Within DFT (PBEsol), a two-dimensional (2D) nanosheet of GaIn₅Te₂Se₄ (in-plane ε_xx = ε_yy = -1.5%) (remark: doubtful) is found to have an EA of 4.25 eV.
Zn₂MgO₃ (space group P3m1) was studied in DFT (LDA) (remark: doubtful: it includes the strain energy of another functional's geometry), where its formation energy equals -2.06 eV per atom.
Within LAK, CoNi7Al8 (space group Pmmm) (+1% biaxial strain in the (001) plane) is found to have a density of states within about 0.4 eV of the Fermi energy of 0.409 states/eV per atom, a spin polarisation of the electronic states near the Fermi level of -9.59 % and a largest local magnetic moment (spin contribution) of 1.240 μB.
Within DFT (PBE), AlRu₂Ta (space group P4/mmm) (under uniaxial strain of +0.75% in the [100] direction) is found to have a lattice constant c of 6.083 Å, a mass per unit volume of 11.46 g/cm³, an avg. NN distance r_NN of 2.675 Å, a shortest center-to-vertex distance in the Ru coordination polyhedron of 2.666 Å, a d_max from Ru to its first coordination shell of 3.140 Å and a mean transverse strain ε_trans of -0.189 %.
In experiments on unstrained Ca2CuO2Cl2 (I4/mmm), the volume is 15.99 Å³/atom (diffraction). Within DFT (PBEsol), calcium copper oxychloride (Ca₂CuO₂Cl₂) (space group I4/mmm) (ε_biax = +2.4% in the (001) plane) is found to have a volume of 15.9 Å3/atom.
A two-dimensional (2D) nanosheet of H₂CdO₂ (in-plane ε_xx = ε_yy = +1%) was studied in DFT (r2SCAN), where its E_strain equals 0.630 meV/atom and its avg. in-plane σ_2D (tension > 0) equals 0.696 N/m.
Within DFT (LDA), cubic perovskite barium titanate (-2.4% biaxial (001) strain at constant perpendicular cell length) is found to have a hole effective mass m_h* harmonically averaged over directions of 1.058 m₀, an E_strain of 22.86 meV/atom and a mean in-plane stress σ_∥ (positive = tensile) of -13.15 GPa.
Ga₂InB₃N₆ (space group P3m1) was studied in PET-MAD-S 1.6 (machine-learned potential), where its lowest ω_opt(Γ) (< 0 if imaginary) equals 59.43 cm^-1.